r²SCANh run on monoclinic LiBO2 finished: theoretical minimum direct band gap = 7.18 eV; vs measured: optical gap 7.56 eV (vacuum-UV transmission cutoff)
DFT (PBEsol) run on Ni [Fm-3m] finished: bulk elastic modulus = 231 GPa; vs measured: bulk modulus 190 GPa (polycrystal, 300 K)